Simulation summary

| compound | symmetry | system | method | theoretical bandgap energy [eV] | experiment |
|---|---|---|---|---|---|
| InAlO3 | Pm-3m | at 8 GPa | LDA | 0.00 | - |
| B33 CuZr | - | (100)-plane biaxial strain: +3%, cell clamped out of plane | r²SCAN | 0.00 | - |
| rutile germanium oxide | - | [100] axis strained uniaxially by +0.8% | HSE06@PBE | 3.40 | unstrained GeO2 (rutile, P42/mnm): band gap = 4.68 eV |
| ordered Sn0.5Si0.5O2 | C2 | - | PBE0 | 4.95 | - |
| aluminium tantalate | P-4m2 | pressure: 3 GPa | GLLB-SC | 5.35 | - |
| Ag3AuIn4N4I4 | C2 | +2.4% uniaxial strain along [010] | revPBE | 0.00 | - |
| ordered Sn0.5Ge0.5O2 | P-3m1 | - | HSE06 | 2.99 | - |
| GeSi3C3Sn | Pm | -0.75% uniaxial strain along [001] | LDA | 0.00 | - |
| As5B4Sc | R3m | - | LDA | 0.00 | - |
| phosphorus(III) bromide | P6_3 | - | LDA | 2.85 | - |
| ordered Nb0.5Ta0.5P | P-6m2 | - | LDA | 0.00 | - |
| GeSi2N4 | Pm | +2% biaxial strain in the (001) plane | HSE06@PBE | 4.62 | - |
| HfZr5N6 | C2/m | +0.5% uniaxial strain along [010] | PBEsol | 0.00 | - |
| CuGaInO4 | R3m | [11-20] axis strained uniaxially by +1.5% | r²SCAN+D4 | 0.00 | - |
| As3CuSn4 | P-6m2 | - | SCAN | 0.00 | - |
| K2TiWO6 | P4/mmm | - | LDA | 0.00 | - |
| In2S3 | R-3 | - | PBE | 0.76 | In2S3 (I41/amd): band gap = 2.12 eV (powder, optical characterisation) |
| ordered Sr0.5Ca0.5HfO3 | Pmm2 | - | PBE | 4.02 | - |
| ReMoS4 | - | sheet, +1.6% uniaxial strain in its plane, at right angles to a shortest lattice vector, other dimensions held | PBE+rVV10L | 0.00 | - |
| CuPt-ordered InP0.5As0.5 | - | - | HSE06 | 0.87 | - |
| GeSc2Te4 | Cmme | - | B3LYP | 1.08 | - |
| CsI5PbSn | Fmmm | [010] axis strained uniaxially by +1% | r²SCAN | 1.99 | - |
| ice VIII (dihydrogen monoxide) | - | (001)-plane biaxial strain: +1%, cell clamped out of plane | HSE06@PBE | 7.21 | unstrained H2O (ice, P63/mmc): optical gap = 7.4 eV (ultraviolet absorption edge) |
| ordered In0.5Ga0.5P0.5As0.5 | P3m1 | [0001] axis strained uniaxially by +0.75% | HSE06@PBE | 0.98 | - |